Computed values

BaY2CoO5 [Pnma]
functional: r2SCAN+U
average volume per atom: 13.8 A^3/atom
experimental value: volume 13.78 Å³/atom (diffraction)

Se2 Te1 Zn3 [Cc], As substituting for Se
functional: r2SCAN+rVV10, against HSE06's band edges
ionisation energy of the defect's deepest level with respect to the closer band edge: 0.44 eV
acceptor ionization energy: 0.44 eV

TaN [P-62m], neutral N vacancy, N-rich
functional: r2SCAN meta-GGA
E_f: 3.81 eV

S2 Se2 Tl3 V1 [Fmm2]
functional: r2SCAN+rVV10
average volume per atom: 27.7 A^3/atom

Pt5 Y3 (20-21) [P-62m]
functional: r2SCAN meta-GGA
surface formation energy: 1.45 J m-2

Bi2 O10 Se3 [C2/c], Sb substituting for Bi
functional: the study of a defect (r2SCAN, along one configuration coordinate)
defect emission linewidth (FWHM) at T = 300 K: 0.72 eV
defect electron-phonon coupling strength (Huang-Rhys S): 19.7

B1 O40 P1 Si6 Zn16 [Cm], nonmagnetic calculation
functional: r2SCAN meta-GGA
volumetric mass density: 3.69 g/cc
cohesive energy: 4.54 eV atom⁻¹

Dy2 S6 Tb3 (10-1) [C2/m]
functional: r2SCAN meta-GGA
ΔE_ads of undissociated NH3 at the r²SCAN level: -0.98 eV